With PET-MAD-S 1.6 (machine-learned potential), we obtain for monoclinic AsCaPZn₂ (space group P2/m) a shear modulus (Hill average) of 25.77 GPa, a Young's modulus (Hill average) of 67.39 GPa, a Poisson's ratio (Hill average) of 0.308, a longitudinal speed of sound in a polycrystal of 4.667 km/s, a transverse speed of sound in a polycrystal of 2.460 km/s and an elastic Debye temperature of 294.1 K. With PET-OMAD-S (machine-learned potential), we obtain for orthorhombic Br₂CuLi (space group Pmn2₁) a shear modulus (Hill average) of 7.50 GPa and a Young's modulus (Hill average) of 20.92 GPa. With PET-OMAD-S (machine-learned potential), we obtain for monoclinic Al₂GaIn₂Sb₅ (space group Cm) a shear modulus (Hill average) of 23.51 GPa and a Young's modulus (Hill average) of 60.22 GPa. Calculations on hexagonal GaN with PET-MAD-S 1.6 (machine-learned potential) yield a shear modulus (Hill average) of 109.5 GPa, a Young's modulus (Hill average) of 275.1 GPa, an elastic constant C11 of 348.1 GPa, an elastic constant C12 of 126.2 GPa, an elastic constant C13 of 91.94 GPa and an elastic constant C33 of 381.6 GPa. Experiment gives it a shear modulus of 118 GPa, a Young's modulus of 295 GPa (nanoindentation), a C11 of 390 GPa (single crystal, 300 K), a C12 of 141 GPa (wurtzite, 300 K), a C13 of 106 GPa (single crystal, 300 K) and a C33 of 398 GPa (wurtzite).